First-principles data

VNbN2 in P4/mmm; DFT-PBEsol; average volume per atom 9.6 Å³/atom
c-BP; PET-MAD-S 1.6 (machine-learned potential); average volume per atom 11.7 Å³/atom [experiment: volume = 11.77 Å³/atom (diffraction)]
rock-salt ScN in Fm-3m, -2% biaxial strain in the (001) plane; DFT-PBE; average volume per atom 11.2 Å³/atom [experiment: unstrained ScN (Fm-3m): volume = 10.94 Å³/atom (diffraction)]
Ti2CaBaO6 in P4/mmm, -1.6% uniaxial strain along [110]; CHGNet 0.3.0 (machine-learned potential); average volume per atom 12.4 Å³/atom
hexagonal Na3P; CHGNet 0.3.0 (machine-learned potential); average volume per atom 23.6 Å³/atom [experiment: volume = 23.32 Å³/atom (165 K, diffraction)]
NaLiGa2Te4 in I-4; DFT-PBEsol; average volume per atom 31.6 Å³/atom
ReTaS2Te2 in Imm2, +3% biaxial strain in the (010) plane; DFT (r2SCAN); average volume per atom 23.8 Å³/atom
CuNaH2O2 in Pccm; DFT (r2SCAN) (remark: doubtful: it relaxed to a cell whose proportions differ from the given one's by over 8%); average volume per atom 9.0 Å³/atom